trigonal TaWTi$_2$N$_4$ (space group P3m1), +2.4% uniaxial strain along [0001] by PBEsol => unit cell dimension a 2.862 angstrom, c-axis length 22.67 angstrom, density 10.67 g/cm^3, average nearest-neighbor distance ⟨d$_{NN}$⟩ 2.167 angstrom, shortest Ta–neighbor distance in the first coordination shell 2.207 angstrom, maximum first-shell bond length around tantalum 2.236 angstrom
monoclinic TaSi$_3$C$_4$ (space group Pm) by PBEsol => unit cell dimension a 6.476 angstrom, cell length b 2.785 angstrom, density 4.195 g/cm^3, average nearest-neighbor distance ⟨d$_{NN}$⟩ 1.814 angstrom, lattice parameter β (conventional cell) 112.7 °, shortest Ta–neighbor distance in the first coordination shell 2.124 angstrom
alpha-AlAsO$_4$ by PBEsol => unit cell dimension a 5.049 angstrom, c-axis length 11.33 angstrom, density 3.305 g/cm^3, average nearest-neighbor distance ⟨d$_{NN}$⟩ 1.706 angstrom, shortest Al–neighbor distance in the first coordination shell 1.756 angstrom, maximum first-shell bond length around aluminum 1.762 angstrom [measured: a = 5.028, c = 11.228 Å (low-quartz type, single crystal, 300 K, single-crystal X-ray diffraction), density = 3.359 g/cm³ (trigonal)]
tetragonal La$_2$CrO$_6$ (space group I$\bar{4}$2m) by PBE => unit cell dimension a 4.299 angstrom, c-axis length 15.61 angstrom, density 4.903 g/cm^3, average nearest-neighbor distance ⟨d$_{NN}$⟩ 2.000 angstrom